Simulation summary

crystal & symmetry & system & theory & result & measured \\
\hline
Ba2ZrSnO6 & Fm-3m & - & DFT-PBE & lattice constant a 8.417 Å; density 6.466 g/cm³; mean distance to the nearest neighbour 2.277 Å & - \\
Hf$_{4}$CN$_{3}$ & Cmmm, No. 65 & -1.5% uniaxial strain along [010] & DFT-PBEsol & lattice constant a 6.413 Å; lattice constant b 8.903 Å; lattice constant c 3.203 Å; density 13.95 g/cm³; mean distance to the nearest neighbour 2.223 Å; shortest distance from N to its first shell of neighbours 2.226 Å & - \\
K$_{2}$CuSbBr$_{6}$ & Fm$\bar{3}$m, No. 225 & - & DFT-r2SCAN & lattice constant a 10.82 Å; density 3.900 g/cm³; mean distance to the nearest neighbour 2.873 Å & - \\
ordered Mg$_{0.5}$Cd$_{0.5}$Te & P$\bar{4}$m2, No. 115 & -2.4% uniaxial strain along [001] & DFT-PBEsol & lattice constant a 4.627 Å; lattice constant c 6.282 Å; density 4.839 g/cm³; mean distance to the nearest neighbour 2.788 Å; shortest distance from Cd to its first shell of neighbours 2.812 Å; longest distance from Cd to its first shell of neighbours 2.812 Å & - \\
Mo$_{2}$CoS$_{4}$ & C2/m, No. 12 & +1% biaxial strain in the (001) plane & DFT-PBEsol & lattice constant a 12.28 Å; lattice constant b 3.191 Å; lattice constant c 5.815 Å; density 6.099 g/cm³; mean distance to the nearest neighbour 2.304 Å; shortest distance from S to its first shell of neighbours 2.260 Å & Mo2CoS4 (C2/m): a = 13.091, b = 3.277, c = 5.897 Å (diffraction, on the paper's own axes) \\
Hf$_{3}$Ge$_{3}$N$_{8}$ & R3, No. 146 & - & DFT-PBE & lattice constant a 10.13 Å; lattice constant c 6.477 Å; density 7.486 g/cm³; mean distance to the nearest neighbour 1.911 Å & - \\
SrCaTi2O6 & Fm-3m & - & DFT-r2SCAN & lattice constant a 7.761 Å; density 4.539 g/cm³; mean distance to the nearest neighbour 2.101 Å & - \\
La$_{2}$CoZrO$_{6}$ & P4/mmm, No. 123 & - & DFT-PBEsol & lattice constant a 3.996 Å; lattice constant c 7.854 Å; density 6.936 g/cm³; mean distance to the nearest neighbour 2.083 Å & - \\